How well do first-principles methods describe CaC2-type YC2?

Resistivity at 300 K: calculated: r2SCAN meta-GGA 14 μΩ cm; GGA-PBEsol 12.76 μΩ cm | lab: 30 μΩ cm (CaC2 type, polycrystal, 293 K, hot-pressed, 3-20% porosity); 89 μΩ cm (tetragonal)
Volume: calculated: HISS 13.79 Å³/atom; r2SCAN-L 13.8 Å³/atom; GGA-PBE 13.96 Å³/atom; PBEsol+SOC 13.46 Å³/atom; optB88-vdW 13.82 Å³/atom; N12 13.39 Å³/atom; PET-OMat-S (machine-learned potential) 13.96 Å³/atom; HSE03 13.83 Å³/atom; SOGGA 13.33 Å³/atom; GGA-PBEsol 13.46 Å³/atom; rev-vdW-DF2 13.74 Å³/atom; HSE06 hybrid DFT 13.81 Å³/atom; r2SCAN meta-GGA 13.93 Å³/atom; DFT-LDA 13.03 Å³/atom | lab: 13.95 Å³/atom (diffraction)
Lattice constant c: calculated: GGA-PBE 6.191 Å; GGA-PBEsol 6.149 Å; r2SCAN meta-GGA 6.185 Å | lab: 6.169 Å (diffraction); 6.173 Å (CaC2 type); 6.171 Å (tetragonal); 6.173 Å
Thermal expansion at 300 K: calculated: r2SCAN meta-GGA 10.1 10⁻⁶/K; r2SCAN, quasi-harmonic to first order 10.1 10⁻⁶/K | lab: 7 10⁻⁶/K (293 to 1273 K); 11.1 10⁻⁶/K (298 K)
Band gap: calculated: MS2 0.00 eV; rSCAN 0.00 eV; DFT-LDA 0.00 eV; r2SCAN+SOC 0.00 eV; SOGGA 0.00 eV; GGA-PBE 0.00 eV; GGA-PBEsol 0.00 eV; rev-vdW-DF2 0.00 eV; revPBE 0.00 eV; r2SCAN meta-GGA 0.00 eV; LDA+SOC 0.00 eV; PBEsol+SOC 0.00 eV; TM 0.00 eV; HSE06 hybrid DFT 0.00 eV | lab: 0 eV (a metal, no gap)
Formation energy: calculated: r2SCAN+rVV10 -0.381 eV/atom; GGA-PBE -0.213 eV/atom; DFT-LDA -0.218 eV/atom; r2SCAN meta-GGA -0.36 eV/atom; r2SCAN-L -0.445 eV/atom; PET-OMat-S (machine-learned potential) -0.293 eV/atom; HSE06 hybrid DFT -0.305 eV/atom; PET-OMAD-S (machine-learned potential) -0.23 eV/atom; OFR2 -0.385 eV/atom; MACE-MPA-0 (machine-learned potential) -0.286 eV/atom; GGA-PBEsol -0.233 eV/atom; rev-vdW-DF2 -0.315 eV/atom | lab: -91 kJ/mol, or -0.3144 eV/atom (formation enthalpy, Knudsen effusion mass spectrometry at 2270-2550 K); -26 kcal/mol, or -0.376 eV/atom (formation enthalpy, 298.15 K); -27 kcal/mol, or -0.39 eV/atom (formation enthalpy, 298 K); -90.9 kJ/mol, or -0.314 eV per atom (formation enthalpy, give or take 0.059, at 298 K, by Knudsen effusion mass spectrometry)